Calculated properties

Compound & Space group & System & Functional & Remark & Result & experiment \\
\hline
Te2As2Se & R-3m & nanosheet, 2-layer-thick film & HSE06+D3 & - & calculated direct gap Eg,dir 1.136 eV & - \\
Mo2C (11-20) surface & R-3m & t_film = 8.9 Å & HISS & - & electron work function 3.97 eV & Mo2C (phase not stated): work function 4.74 eV \\
HNiOCl (11-20) surface & P6_3mc & t_film = 8.3 Å & r²SCAN & - & ionisation energy 6.73 eV & - \\
Bi2O2Se (1 0 0) surface & C2/c & t_film = 8.3 Å & r²SCAN & - & E_surf 0.20 J m-2 & - \\
MgZnTe2 & - & (110) film, about 11 Å thick, with Se for the outermost Te & GGA-PBEsol & - & ionisation energy 5.54 eV & - \\
SnCo3Ge2 & P6/mmm & neutral Co-on-Sn antisite, 36-atom cell & GGA-PBEsol & - & electronic DOS in a window of about ±0.4 eV centered on the Fermi energy 0.683 states/eV per atom; spin polarisation near the Fermi level -7.95 %; cell spin magnetic moment 4.054 μB; largest single-site spin moment (m_max) 2.191 μB & - \\
Nb6CN2 (10-10) surface & P-31m & t_film = 4.6 Å & HSE & doubtful: it includes the strain energy of another functional's geometry & E_surf 2.71 J m-2 & - \\
Heusler TaCo2Ga & - & - & GGA-PBEsol & - & magnetization M 0.48 μB/atom & - \\
ScCo2Sn & P4/mmm & - & r2SCAN+rVV10 & - & volume per atom 14.8 Å^3/atom & ScCo2Sn (Fm-3m): volume 14.81 Å³/atom (diffraction) \\
Ag3Cu7 (1 1 0) surface & Pmmm & t_film = 8.1 Å & GGA-PBEsol & doubtful: the cells may differ in a second way, such as a distortion that only some of them made, so their differences needn't come from the stated change & electron work function 4.73 eV & - \\
Nb5Te4 & I4/m & Rh substituting for Nb (12-fold site), 1 in 15 & HSE & doubtful: the cells may differ in a second way, such as a distortion that only some of them made, so their differences needn't come from the stated change & energy of substitution -0.35 eV & - \\
Zr2TiNi (1 1 0) surface & P4mm & t_film = 8.7 Å & LDA & - & electron work function 3.88 eV & - \\